Simulation summary

According to PBEsol, sinoite (disilicon dinitride oxide) (at p = 4 GPa) has a volume of 11.6 Å³/atom. Experiment gives Si2N2O (Cmc21) at ambient pressure a volume of 11.82 Å³/atom (diffraction).

According to PBEsol, MnFeNi6 (space group P4/mmm) has a volume of 10.7 Å³/atom.

At the PET-OMAD-S (machine-learned potential) level, ordered Ga0.75Al0.25P (space group Amm2) shows a volume of 20.2 Å³/atom.

At the PBE level, Lu4MnGe8 (space group Pmm2) shows a volume of 19.7 Å³/atom.

At the PBE level, hcp Ru (space group P63/mmc) (at 16 GPa) shows a volume of 13.1 Å³/atom. Measurements on Ru (P63/mmc) at ambient pressure find a volume of 13.57 Å³/atom (diffraction).

At the PBE+U level, Sr2Eu2Zn3Si5 (space group P-6m2) shows a volume of 23.6 Å³/atom.

At the SevenNet-l3i5 (machine-learned potential) level, LiAg2As (space group Fm-3m) shows a volume of 17.3 Å³/atom.

At the MACE-MPA-0 (machine-learned potential) level, Mn3Sn (space group P6_3/mmc) (-0.5% (0001) biaxial strain) shows a volume of 13.8 Å³/atom.

At the PBE level, PtAg3 (space group P2/m) shows a volume of 17.2 Å³/atom.

At the r2SCAN+rVV10 level, HfSSe (space group P-3m1) shows a volume of 23.7 Å³/atom.

According to PBE, In2PN (space group P-4m2) has a volume of 20.8 Å³/atom.

According to PET-OMAD-S (machine-learned potential), AlPO4 (space group P63mc) (-2.4% biaxial strain in the (0001) plane) has a volume of 17.3 Å³/atom. In the lab, unstrained AlPO4 (P3121) shows a volume of 12.89 Å³/atom (diffraction).